Simulation summary

HSE06 predicts that CePO4 in P21/c has a magnitude of the largest Ce magnetic moment within atomic spheres of 0.95 Bohr magnetons.
HSE06 predicts that rhombohedral SrCr₂SnO₆ in R3, #146 has a magnitude of the largest Cr magnetic moment within atomic spheres of 2.47 Bohr magnetons.
HSE06 predicts that K3CeU2O9 in P3m1 has a magnitude of the largest U magnetic moment within atomic spheres of 0.87 Bohr magnetons.
HSE06 predicts that monoclinic Ag₄CuCl₇ in Cm, #8 has a magnitude of the largest Cu magnetic moment within atomic spheres of 0.67 Bohr magnetons, a magnitude of the largest Cl magnetic moment within atomic spheres of 0.17 Bohr magnetons and a magnitude of the largest Ag magnetic moment within atomic spheres of 0.16 Bohr magnetons.
HSE06 gives TiSe in Pnma a magnitude of the largest Ti magnetic moment within atomic spheres of 0.23 Bohr magnetons.
HSE06 gives tetragonal RaReO₄ in I4₁/a, #88 a magnitude of the largest Re magnetic moment within atomic spheres of 0.33 Bohr magnetons.
HSE06 gives trigonal Cu₂InCrO₄ in P3̄m1, #164 a magnitude of the largest Cr magnetic moment within atomic spheres of 2.56 Bohr magnetons.
HSE06 gives h-LuFeO₃ in P6₃cm, #185 a magnitude of the largest Fe magnetic moment within atomic spheres of 3.91 Bohr magnetons and a magnitude of the largest O magnetic moment within atomic spheres of 0.13 Bohr magnetons. In experiments on it, the ordered moment is 2.84 μB (for Fe, 6 K, neutron diffraction).
HSE06 gives tetragonal BiMg₃₀CoO₃₂ in P4/mmm, #123 a magnitude of the largest Co magnetic moment within atomic spheres of 1.87 Bohr magnetons.
HSE06 gives triclinic HgVBr₃ in P1̄, #2 a magnitude of the largest V magnetic moment within atomic spheres of 1.84 Bohr magnetons.
HSE06 gives KNa2CrBr6 in R3 a magnitude of the largest Cr magnetic moment within atomic spheres of 2.94 Bohr magnetons.
HSE06 predicts that trigonal MnSnTeO₆ in P3̄1c, #163 has a magnitude of the largest Mn magnetic moment within atomic spheres of 4.37 Bohr magnetons. Measurements on MnSnTeO6 (chiral trigonal, MnSb2O6 type, P321) find an ordered moment of 5.1 μB (for Mn, 3 K, neutron powder diffraction).